When In3KP4Sr in P-43m, no. 215 is calculated with MACE-MPA-0 (machine-learned potential), the enthalpy of formation is -0.11 eV per atom.
When AsNb2P in Cc, no. 9 is calculated with PBEsol, the enthalpy of formation is -0.92 eV per atom.
When BiO6Pb2V in P4/mmm, no. 123 (P = 4 GPa) is calculated with PBEsol (remark: not the ground state), the net spin moment is 0.11 μ_B/atom.
When C4Si3Sn in P3m1, no. 156 ((0001)-plane biaxial strain: +1.5%) is calculated with PBEsol, the out-of-plane strain ε⊥ for the (0001) orientation is -0.377 %.
We ran PBEsol on TaAl5 in R-3c (+2.25% uniaxial strain along [0001]) and found that its lattice constant a is 4.982 Å, its cell parameter along the c axis is 27.04 Å, its theoretical density is 5.414 g cm⁻³, its mean nearest-neighbour distance is 2.763 Å, its minimum first-shell distance around Ta is 2.787 Å and its maximum distance from Ta to its first-shell neighbors is 2.878 Å.
We ran LDA on TiO2 in P42/nmc and found that its cell volume per atom is 9.3 Å3/atom. Experimentally, TiO2 (P42/mnm) has a volume of 10.39 Å³/atom (diffraction).
We ran SevenNet-l3i5 (machine-learned potential) on CsORb in F-43m, no. 216 ((001) biaxial strain, ε∥ = -1.5%, ε⊥ = 0) and found that its strain energy per atom is 2.693 meV atom⁻¹ and its average in-plane normal stress (+ tensile, − compressive) is -1.029 GPa.
We ran PET-OMat-S+D3(BJ) (machine-learned potential) on Zn3SeTe2 in P3m1 and found that its cell volume per atom is 26.3 Å3/atom.
When Ir2Ni in Immm, no. 71 is calculated with rSCAN, the theoretical bandgap is 0.00 eV.
We ran optB88-vdW on HfSe2Te2Ti in Pm, no. 6 (remark: doubtful) and found that its N(E) within ~0.2 eV of EF is 0.258 states/eV per atom.
We ran r2SCAN on B2 CoGa in Pm-3m (-4.5% biaxial strain in the (001) plane, other dimensions held) (remark: doubtful: differences from other cells or methods may come from unequal k-meshes, smearings or other settings; without LO-TO splitting) and found that its highest optical phonon frequency at Γ is 304 cm^-1.
When Si is calculated with PBEsol+SOC, the theoretical bandgap is 0.45 eV. Experiment gives Si (Fd-3m) a band gap of 1.12 eV (diamond, 300 K).